Al2As2Ca (R-3m, No. 166), [1-100]–[11-20] shear strain: +1.8% by PBEsol => energy relative to the unstrained cell 1.108 meV/atom, shear stress 0.859 GPa
ordered Hf0.75Zr0.25O2 (Pmmm, No. 47) by r2SCAN => volume 10.7 Å³ per atom
MnRh2Se6 (C2/m, No. 12) by PBEsol => magnetic moment 0.18 μB per atom
C2H12Ga2N2 (P21/c, No. 14), at 1.5 GPa by HSE06+D3 => computed band gap 5.97 eV
Co6TaTi5 (Cmmm, No. 65) by PET-OMat-S (machine-learned potential) => bulk modulus 161 GPa
Mo2ZrSe5Te (P3m1) by r2SCAN+rVV10 => density of states within about 0.2 eV of the Fermi level 0.352 states/eV per atom
O2Si (P6322, No. 182), -1.6% strain applied along the [11-20] axis by HSE06 => computed smallest direct gap 7.407 eV, median energy of the optical transitions 15.91 eV; vs measured: unstrained O2Si (P42/mnm): optical gap = 8.75 eV (single crystal, 290 K, optical absorption threshold)
ordered Mg0.5Zn0.5In (R-3m, No. 166) by PBEsol (remark: doubtful) => mean Fermi velocity 11.41 10⁵ m/s
HfSnTe8Zr2 (P2/m, No. 10) by HSE06+D3(BJ) => formation energy -0.79 eV per atom
BaO6SrTi2 (Pmm2, No. 25) by rigid-ion Morse (force field) (remark: doubtful) => volume 12.4 Å³ per atom
In4GaAs5 (I-4) by PET-OMat-S (machine-learned potential) => bulk modulus 50 GPa
WAu2Ni2 (C2/m) by AM05 (remark: doubtful: it includes the strain energy of another functional's geometry) => formation energy 0.13 eV per atom